Calculated properties

[the RPA on formation and cohesion (on PBEsol's orbitals)] Al2ZnZr [#131]: cohesive energy by the RPA = 3.88 eV per atom
[the RPA on formation and cohesion (on PBEsol's orbitals)] ordered K0.5Na2.5Bi [#166]: cohesive energy by the RPA = 1.84 eV per atom, formation energy by the RPA = -0.48 eV per atom
[the RPA on formation and cohesion (on PBEsol's orbitals)] Ga2Li5 [#12]: cohesive energy by the RPA = 2.06 eV per atom, formation energy by the RPA = -0.26 eV per atom
[the RPA on formation and cohesion (on PBEsol's orbitals)] Ti2Si [#140]: cohesive energy by the RPA = 5.02 eV per atom
[the RPA on formation and cohesion (on PBEsol's orbitals)] AuCu3-type In3Y: cohesive energy by the RPA = 3.27 eV per atom
[the RPA on formation and cohesion (on PBEsol's orbitals)] SnCa [#63]: cohesive energy by the RPA = 2.97 eV per atom
[the RPA on formation and cohesion (on PBEsol's orbitals)] B2 PdMg: cohesive energy by the RPA = 3.20 eV per atom, formation energy by the RPA = -0.74 eV per atom
[the RPA on formation and cohesion (on PBEsol's orbitals)] CrB-type ZrSi: cohesive energy by the RPA = 6.11 eV per atom
[the RPA on formation and cohesion (on PBEsol's orbitals)] SnCa2 [#189]: cohesive energy by the RPA = 2.70 eV per atom
[the RPA on formation and cohesion (on PBEsol's orbitals)] CaCuAs [P63/mmc]: cohesive energy by the RPA = 3.41 eV per atom
[the RPA on formation and cohesion (on PBEsol's orbitals)] B2 RuGa [Pm-3m]: cohesive energy by the RPA = 4.90 eV per atom, formation energy by the RPA = -0.33 eV per atom [expt.: formation enthalpy = -70.8 kJ/mol (powder, high-temperature direct synthesis calorimetry)]
[the RPA on formation and cohesion (on r2SCAN's orbitals)] Li8SnSi [I41/a]: cohesive energy by the RPA = 2.22 eV per atom
[the RPA on formation and cohesion (on PBEsol's orbitals)] Cs2CrTiN4 [F-43m]: cohesive energy by the RPA = 4.22 eV per atom
[the RPA on formation and cohesion (on PBEsol's orbitals)] ZnTlAs [P63/mmc]: cohesive energy by the RPA = 2.14 eV per atom, formation energy by the RPA = -0.12 eV per atom
[the RPA on formation and cohesion (on PBEsol's orbitals)] SnCaLi2 [#225]: cohesive energy by the RPA = 2.43 eV per atom
[the RPA on formation and cohesion (on PBEsol's orbitals)] Ruddlesden-Popper ZrBa2O4: cohesive energy by the RPA = 6.08 eV per atom